DFT results

| Compound | Space group | Case | Method | Remark | Result | measured |
|---|---|---|---|---|---|---|
| MoO3 | - | ultrathin sheet, biaxially strained in plane by -1.5% | DFT (PBE) | - | hole effective mass (harmonic mean over directions) 1.229 mₑ; energy relative to the unstrained structure 4.256 meV per atom; average in-plane stress (tensile positive) -2.258 N/m | - |
| SnSb2Te4 | - | sheet | DFT (PBEsol) | - | average in-plane Young's modulus of the sheet 77.91 N/m | - |
| AlRh | C2/m, #12 | - | DFT (PBE) | - | ρ 7.718 g/cm³; mean distance to the closest neighbouring atom 2.574 Å; unit-cell parameter a 9.219 Å; b lattice parameter 2.907 Å; unit cell dimension c 4.314 Å; conventional unit-cell parameter β 104.8 degrees | AlRh (Pm-3m): density = 8.1 g/cm³ (X-ray) |
| CsCl-type NiZr | - | - | DFT (PBE) | - | N(E) within ~0.2 eV of EF 1.171 states/eV per atom; ⟨vF⟩ 4.247 10⁵ m/s | - |
| wurtzite GaN | - | under biaxial strain of +2.4% in the (11-20) plane | DFT-LDA | - | calculated direct band gap 1.517 eV | unstrained GaN (2H, P63mc): band gap = 3.39 eV (direct) |
| AuCoCu | P3m1, #156 | at 5 GPa | DFT (PBEsol) | - | volume 13 Å³ per atom | - |
| ordered In0.5Ga0.5As | Cm, #8 | - | MACE-MPA-0 (machine-learned potential) | - | E_form -0.3 eV atom⁻¹ | - |
| CdSSeSn | Pm, #6 | in the unit cell of SnGeSSe | rev-vdW-DF2 | - | N(E) within ~0.2 eV of EF 0.074 states/eV per atom | - |
| LiNbO3-type MnO3Sn | - | - | DFT (PBE) | - | maximum atom-resolved spin moment 4.234 μ_B | - |
| Li2CdSiTe4 | I-4 | - | PET-OMAD-S (machine-learned potential) | without LO-TO splitting | ω_max(Γ) 355 cm-1 | - |
| C2ClSc3 | P-3m1, #164 | - | DFT (PBEsol) | - | calculated direct band gap 0.381 eV | - |
| ordered Sn0.5Si2Ge1.5C | Cm, #8 | uniaxial [001] strain of -1% | DFT (PBE) | - | distance from Sn to its farthest first-shell neighbor 2.247 Å; mean strain normal to the load axis 0.197 % | - |
| Li2O6WZr | R3, #146 | - | DFT (PBEsol) | doubtful | effective mass of electrons 1.49 mₑ | - |
| AlN | P-6m2, #187 | starting model isostructural with WC | r2SCAN+rVV10 | - | E − E(P-6m2) 356.8 meV per atom | - |
| trigonal Se | P3221 | - | rev-vdW-DF2 | - | volume 25 Å³ per atom | volume = 27.26 Å³/atom (diffraction) |
| InGaSSe | - | sheet, -0.75% biaxial strain in its plane | HSE06@PBE | - | calculated band gap 2.2 eV | - |
| CuAu-ordered GaAlN2 | P-4m2 | - | MACE-MPA-0 (machine-learned potential) | - | volume 11 Å³ per atom | - |
| Mo3S6Se2Ta | Pm, #6 | - | GFN1-xTB (tight binding) | - | volume 18 Å³ per atom | - |
| Mg2STe | P3m1 | - | DFT (r2SCAN) | - | volume 28 Å³ per atom | - |
| CuZnSTe | R3m | - | MACE-MPA-0 (machine-learned potential) | - | bulk modulus B0 52 GPa | - |
| ordered Sn0.5Ge0.5Se | - | ultrathin sheet, uniaxially strained by +2% along a shortest lattice vector, transverse dimensions unchanged | DFT-LDA | without LO-TO splitting | ω_max(Γ) 228 cm-1 | - |
| N4NbTa2Ti | R3m, #160 | at 4 GPa | DFT (r2SCAN) | - | unit-cell parameter a 3.064 Å; unit cell dimension c 30.31 Å; ρ 11.30 g/cm³; mean distance to the closest neighbouring atom 2.155 Å; d_min(Ta–first shell) 2.161 Å; distance from Ta to its farthest first-shell neighbor 2.182 Å | - |
| ordered CdSe0.5Te0.5 | P3m1, #156 | under biaxial strain of +1.5% in the (0001) plane | PET-OMat-S (machine-learned potential) | - | energy relative to the unstrained structure 3.078 meV per atom; mean in-plane stress (negative in compression) 0.979 GPa | - |
| GaTe | - | ultrathin sheet, in the unit cell of GaSe | DFT (PBEsol) | - | calculated direct band gap 2.136 eV | - |